{"compound": "ordered MoS₁.₄Se₀.₂Te₀.₄", "space_group": "Cm", "system": "2D form, N = 2 layers", "method": "SOGGA", "remark": "doubtful", "E_vac − E_CBM [eV]": 4.15}
{"compound": "KNaHg2Br6", "space_group": "R-3", "system": "(11-20) surface, 10.7 Å film", "method": "PBEsol", "E_vac − E_CBM [eV]": 4.23}
{"compound": "Ag2SnTe3", "space_group": "Cmc21", "system": "(110) surface, 20.2 Å film", "method": "LDA", "E_vac − E_CBM [eV]": 4.75}
{"compound": "ordered Sc₀.₆In₀.₂Ga₀.₂N", "space_group": "Imm2", "system": "(010) facet, film thickness 4.5 Å", "method": "HISS", "E_vac − E_CBM [eV]": 2.05}
{"compound": "ordered ZnSe₀.₂Te₀.₈", "space_group": "I-4m2", "system": "(100) facet, film thickness 4.2 Å", "method": "LDA", "E_vac − E_CBM [eV]": 3.39}
{"compound": "YInI₆", "space_group": "C2", "system": "2D form, 1-layer", "method": "r2SCAN", "E_vac − E_CBM [eV]": 4.57}
{"compound": "CaCrO₃", "space_group": "Pnma", "system": "(001) facet, film thickness 5.2 Å", "method": "r2SCAN", "remark": "not the ground state", "E_vac − E_CBM [eV]": 4.63}
{"compound": "post-perovskite NaCoF₃", "system": "(110) facet, film thickness 11.4 Å", "method": "HSE06", "E_vac − E_CBM [eV]": 2.28}
{"compound": "In₂Ga₂BAs₅", "space_group": "R3m", "system": "(11-20) facet, film thickness 6.0 Å", "method": "v2-sregTM", "E_vac − E_CBM [eV]": 4.47}
{"compound": "AgPb₂ClBr₄", "space_group": "C2/m", "system": "(100) facet, film thickness 17.8 Å", "method": "MS1", "E_vac − E_CBM [eV]": 4.15}
{"compound": "Ge₃SeTe₂", "space_group": "P3m1", "system": "(11-20) facet, film thickness 6.1 Å", "method": "BEEF-vdW", "E_vac − E_CBM [eV]": 4.48}
{"compound": "AuInTe₂", "system": "neutral gold vacancy in a sheet, supercell size: 32 atoms", "method": "PBEsol", "E_vac − E_CBM [eV]": 4.53}
{"compound": "quicklime (CaO)", "space_group": "P6₃/mmc", "system": "(0001) facet, film thickness 9.5 Å", "method": "r2SCAN-L", "E_vac − E_CBM [eV]": 1.15, "experimental value": "CaO (Fm-3m): electron affinity = 1 eV"}
{"compound": "InGaSe₃", "space_group": "P2₁/m", "system": "2D form, N = 2 layers", "method": "rVV10", "E_vac − E_CBM [eV]": 4.93}
{"compound": "CuGePS", "space_group": "R3m", "system": "(11-20) surface, 9.3 Å film", "method": "HISS", "E_vac − E_CBM [eV]": 4.70}
{"compound": "Ge₅Si₄C", "space_group": "R3m", "system": "(11-20) facet, film thickness 7.6 Å", "method": "HISS", "E_vac − E_CBM [eV]": 4.64}
{"compound": "RbZnI₃", "space_group": "C2/m", "system": "(001) facet, film thickness 17.5 Å", "method": "PBEsol", "E_vac − E_CBM [eV]": 2.61}
{"compound": "ordered Cs₀.₅Rb₀.₅InO", "space_group": "Cm", "system": "(010) facet, film thickness 7.1 Å", "method": "HSE03+SOC", "remark": "doubtful: the cells may differ in a second way, such as a distortion that only some of them made, so their differences needn't come from the stated change", "E_vac − E_CBM [eV]": 2.06}
{"compound": "strontium telluride (SrTe)", "space_group": "P6₃/mmc", "system": "(10-10) facet, film thickness 8.0 Å", "method": "PBEsol", "E_vac − E_CBM [eV]": 3.21, "experimental value": "SrTe (Fm-3m): electron affinity = 2.4 eV (temperature dependence of conductivity and thermionic emission)"}
{"compound": "ordered W₀.₈Mo₀.₂S₁.₂Te₀.₈", "system": "2D form", "method": "HISS", "remark": "doubtful", "E_vac − E_CBM [eV]": 3.38}
{"compound": "NiTaO₄", "space_group": "I4₁md", "system": "(100) facet, film thickness 9.8 Å", "method": "HSE06", "E_vac − E_CBM [eV]": 6.89}
{"compound": "GaBAs₂", "space_group": "P3m1", "system": "(11-20) facet, film thickness 3.7 Å", "method": "PBEsol", "E_vac − E_CBM [eV]": 4.24}
{"compound": "MoGaO₃", "space_group": "C2/c", "system": "(010) facet, film thickness 9.1 Å", "method": "PBEsol", "remark": "not the ground state; doubtful: the cell's symmetry or starting geometry may have kept it from a lower structure", "E_vac − E_CBM [eV]": 4.26}
{"compound": "lithium azide (LiN₃)", "space_group": "C2/m", "system": "(010) facet, film thickness 8.2 Å", "method": "PBEsol", "E_vac − E_CBM [eV]": 2.07}
{"compound": "Mg2Al2Se5", "space_group": "P-3m1", "system": "sheet, 2 layers", "method": "r2SCAN+D3(BJ)", "E_vac − E_CBM [eV]": 3.20}
{"compound": "KAgSe", "space_group": "P4/nmm", "system": "(100) facet, film thickness 8.9 Å", "method": "PBEsol+D3(BJ)", "E_vac − E_CBM [eV]": 2.60}
{"compound": "BeCd₃S₄", "space_group": "I-42m", "system": "(100) facet, film thickness 11.2 Å", "method": "r2SCAN", "E_vac − E_CBM [eV]": 5.24}
{"compound": "Ga₅NPAs₃", "space_group": "Cm", "system": "(010) facet, film thickness 3.8 Å", "method": "SG4", "E_vac − E_CBM [eV]": 3.37}
{"compound": "RhTeBr", "space_group": "P2₁/m", "system": "2D form, N = 4 layers", "method": "r2SCAN+rVV10", "E_vac − E_CBM [eV]": 5.48}
{"compound": "Ga2Te5", "space_group": "I4/m", "system": "(101) surface, 20.6 Å film", "method": "HSE06", "E_vac − E_CBM [eV]": 4.04}
{"compound": "MgZn2Te3", "space_group": "Cc", "system": "(010) surface, 13.2 Å film", "method": "HSE06", "E_vac − E_CBM [eV]": 3.11}
{"compound": "scandium(III) telluride (Sc₂Te₃)", "space_group": "Fddd", "system": "(001) facet, film thickness 18.2 Å", "method": "PBEsol", "E_vac − E_CBM [eV]": 4.65}